According to WC, TiZn₆O₈ (Fm3̄m) (+1.5% strain along [111], no Poisson relaxation) has a theoretical minimum direct band gap of 1.530 eV. According to MS1, AgCuTi (P6₃/mmc) has a formation enthalpy of 0.0 eV/atom. According to revPBE0, In7As2Sb5 (R3m) (+1.5% uniaxial strain along [11-20]) has an E(ε) − E(0) of 1.732 meV/atom and a stress along the uniaxial loading direction (positive for tension) of 1.047 GPa. At the DFT (PBEsol) level, GeSn₃Te₃Se (Amm2) shows a min. optical phonon freq. at Γ (imag. as negative) of 36.40 cm-1. According to PBEsol+D3(BJ), AgAu (I4₁/amd) has a mean atomic volume of 16 Å³ per atom. According to r2SCAN+D3(BJ), Pt₂NaKRb₂C₄ (Cm) has an average electron effective mass of 0.26 m_0. At the DFT (r2SCAN) level, InS (Pnnm) (+0.5% biaxial strain parallel to (001)) shows a longest S–X distance (X = first-shell neighbor) of 2.558 Å and a strain along the (001) plane normal of -0.157 %. According to DFT (LDA), Ni₆Y₂B (Fm3̄m) has a theoretical band gap of 0.0 eV. According to DFT (PBEsol), In₂MoSbO₈ (Cmmm) (remark: not the ground state) has a Debye temperature from elastic constants of 502.1 K. At the DFT (LDA) level, Cd4TeSe3 (P-43m) shows a mean atomic volume of 28 Å³ per atom. At the hybrid DFT (HSE06) level, HfSe (P-6m2) (on the lattice of TiSe) shows a theoretical band gap of 0.0 eV. According to DFT (PBEsol), VCo (Pm3̄m) (remark: without LO-TO splitting) has a highest Γ-point phonon frequency of 205 cm-1. According to r2SCAN+SOC, Hf2SnBi3 (P-4m2) has a density of states within about 0.4 eV of the Fermi energy of 0.401 states/eV per atom. According to DFT (PBEsol), WO₃ (Pbcm) (-0.75% [100] uniaxial strain) has a mean atomic volume of 14 Å³ per atom. Experiment gives unstrained WO3 (P21/c) a volume of 13.22 Å³/atom (diffraction). At the MACE-MPA-0 (machine-learned potential) level, LaCu2In3 (P6/mmm) (remark: without LO-TO splitting) shows a highest Γ-point phonon frequency of 194 cm-1. At the HSE06+D3 level, TeS₂ (R3̄m) (-2% biaxial strain parallel to (0001)) shows a mean atomic volume of 25 Å³ per atom. According to DFT (PBEsol), MoPt (Pmma) (+0.5% uniaxial strain along [001]) has a density of states within about 0.2 eV of the Fermi energy of 0.730 states/eV per atom, a ⟨vF⟩ of 3.744 10⁵ m/s, an E(ε) − E(0) of 0.469 meV/atom and a stress along the uniaxial loading direction (positive for tension) of 2.165 GPa. According to PET-MAD-S 1.6 (machine-learned potential), Al₄TaSc (F4̄3m) has a formation enthalpy of -0.4 eV/atom. According to hybrid DFT (HSE06), PtRhB2 (I-4m2) (at 3 GPa) has a density of states within about 0.2 eV of the Fermi energy of 0.329 states/eV per atom and a ⟨vF⟩ of 6.698 10⁵ m/s. According to hybrid DFT (HSE06), GaAlPdRu (Pmmm) (fixed RuPdZnGa cell) has a density of states within about 0.2 eV of the Fermi energy of 0.156 states/eV per atom and a ⟨vF⟩ of 8.747 10⁵ m/s. At the r2SCAN+D3(BJ) level, TiHfS₄ (P3̄m1) (+2.4% biaxial strain parallel to (0001)) shows a mean atomic volume of 21 Å³ per atom. At the DFT (PBEsol) level, NiIrSi₄ (R3̄m) shows a bulk resistivity at room temperature of 17 micro-ohm cm. According to r2SCAN+D3(BJ), AlGaSnI6 (R3) (-0.5% uniaxial strain along [1-100]) (remark: without LO-TO splitting) has a highest Γ-point phonon frequency of 375 cm-1. At the DFT (LDA) level, HfTe (P6̄m2) shows a mean atomic volume of 22 Å³ per atom. At the SevenNet-l3i5 (machine-learned potential) level, Pb₃MgS₄ (C2/m) shows a min. optical phonon freq. at Γ (imag. as negative) of 40.68 cm-1. At the CHGNet 0.3.0 (machine-learned potential) level, Si3C (P3m1) (at 20 GPa) shows a mean atomic volume of 12 Å³ per atom. According to DFT (PBEsol), Y3IrCu2Al3 (P-62m) has a bulk resistivity at room temperature of 90 micro-ohm cm. According to DFT (r2SCAN), Al3PSb2 (P3m1) has a min. optical phonon freq. at Γ (imag. as negative) of 38.88 cm-1, a direction-averaged lattice contribution to the thermal conductivity at 300 K of 24.87 W m⁻¹ K⁻¹, a κ_lat ⊥ c at 300 K of 28.56 W m⁻¹ K⁻¹ and an isotropic average of the lattice thermal conductivity tensor at 300 K in the absence of isotopic disorder of 25.35 W m⁻¹ K⁻¹. At the DFT (PBEsol) level, Ta4Nb3W (P4/mmm) shows a min. optical phonon freq. at Γ (imag. as negative) of 40.68 cm-1, an e-ph resistivity at 300 K (I ∥ ab) of 13.51 micro-ohm cm, a phonon-limited resistivity along the c axis at 300 K of 19.29 micro-ohm cm, an electron-phonon coupling strength λ of 0.859 and a mean free path le of conduction electrons at 300 K of 3.793 nm. At the DFT (PBEsol) level, Al₄AsSbBi₂ (P2/m) (at p = 1.5 GPa) shows a density of states within about 0.2 eV of the Fermi energy of 0.426 states/eV per atom. According to vdW-DF2, Ir₃Ca₂Si (R3̄m) has a formation enthalpy of -0.8 eV/atom. According to r2SCAN+D3(BJ)-ATM, WLuBa₂O₆ (C2/m) has a density of states within about 0.2 eV of the Fermi energy of 0.301 states/eV per atom.